Computed values

| Compound | Space group | Case | Theory | Result | observed |
|---|---|---|---|---|---|
| Li3Ag | #194 | Pd-on-Ag substitution, dopant: Pd, 25% | DFT-PBEsol | unit-cell edge length a 5.658 Å; unit-cell edge length c 4.566 Å; avg. dopant–NN distance (12 neighbors) 2.772 Å; relative change in volume per atom -3.140 % | - |
| YGa2 | - | (11-20) surface slab, approximately 8 Å thick | DFT-PBE | unit-cell edge length a 4.106 Å; lattice constant b 7.334 Å; average nearest-neighbor distance ⟨dNN⟩ 2.729 Å; vertical height h between the lowest and highest atoms 6.904 Å | - |
| Zr3GeO8 | #121 | - | DFT-PBE | unit-cell edge length a 5.048 Å; unit-cell edge length c 10.59 Å | a = 5.005, c = 10.452 Å (diffraction) |
| InGa3Te4 | P3m1 | - | PBE+D3(BJ) | unit-cell edge length a 4.135 Å; unit-cell edge length c 16.73 Å | - |
| AuAgTe4 | #13 | Pb-on-Ag substitution, substituted fraction x = 1/4 | DFT-PBEsol | unit-cell edge length a 8.876 Å; lattice constant b 4.329 Å; unit-cell edge length c 10.28 Å; avg. dopant–NN distance (6 neighbors) 3.087 Å; relative change in volume per atom 1.146 % | - |
| rutile germanium dioxide | #136 | In-on-Ge substitution, dopant: In, 25% | DFT-PBEsol | unit-cell edge length a 4.557 Å; unit-cell edge length c 2.998 Å; avg. dopant–NN distance (6 neighbors) 2.082 Å; relative change in volume per atom 10.06 % | - |
| LaNi2As2 | Cmme | Cr substituting for Ni (4-fold site), 1 in 12 | DFT-PBEsol | unit-cell edge length a 5.943 Å; lattice constant b 5.963 Å; unit-cell edge length c 9.433 Å; avg. dopant–NN distance (4 neighbors) 2.466 Å; relative change in volume per atom 0.765 % | - |
| arsenic (As) | #64 | - | PBE+D3(BJ) | unit-cell edge length a 3.751 Å; lattice constant b 10.82 Å; unit-cell edge length c 4.278 Å; D_calc 5.733 g/cm3; average nearest-neighbor distance ⟨dNN⟩ 2.488 Å; average layer spacing d_avg 5.409 Å | a = 3.64, b = 11.09, c = 4.46 Å (orthorhombic black-phosphorus type, X-ray diffraction, on the paper's own axes), density 5.577 g/cm³ (arsenolamprite, X-ray density) |
| In2Al2SbPAs2 | #6 | Mg-on-In substitution (next to 1 As, 1 P and 2 Sb), dopant: Mg, 25% | DFT-r2SCAN | unit-cell edge length a 6.032 Å; lattice constant b 4.033 Å; unit-cell edge length c 8.515 Å; avg. dopant–NN distance (4 neighbors) 2.684 Å; relative change in volume per atom -1.415 % | - |
| MoSSe | #186 | Bi-on-S substitution, substituted fraction x = 1/8 | PBE+D3(BJ) | unit-cell edge length a 3.223 Å; unit-cell edge length c 12.77 Å; avg. dopant–NN distance (3 neighbors) 2.848 Å; relative change in volume per atom 3.851 % | - |
| niobium gallium carbide MAX phase | #194 | - | DFT-PBE | unit-cell edge length a 3.148 Å; unit-cell edge length c 13.60 Å | a = 3.13, c = 13.56 Å (powder) |
| In2Ga4As5Sb | #156 | - | DFT-r2SCAN | unit-cell edge length a 4.161 Å; unit-cell edge length c 20.55 Å | - |
| TiPtSe2Te2 | #6 | - | r²SCAN+D3(BJ) | unit-cell edge length a 6.219 Å; lattice constant b 3.743 Å; unit-cell edge length c 6.256 Å; D_calc 7.483 g/cm3; average nearest-neighbor distance ⟨dNN⟩ 2.572 Å; β angle of the conventional unit cell 90.02 ° | - |
| GaVSe4 | C2 | - | DFT-PBEsol | unit-cell edge length a 7.693 Å; lattice constant b 10.18 Å; unit-cell edge length c 5.438 Å; D_calc 4.814 g/cm3; average nearest-neighbor distance ⟨dNN⟩ 2.302 Å; average distance from Ga to its 4 nearest neighbors 2.424 Å | - |
| GeSiO4 | #14 | - | DFT-PBE | unit-cell edge length a 5.169 Å; lattice constant b 4.370 Å; unit-cell edge length c 5.169 Å | - |
| GaSc3O6 | #148 | - | DFT-r2SCAN | unit-cell edge length a 5.254 Å; unit-cell edge length c 14.60 Å | - |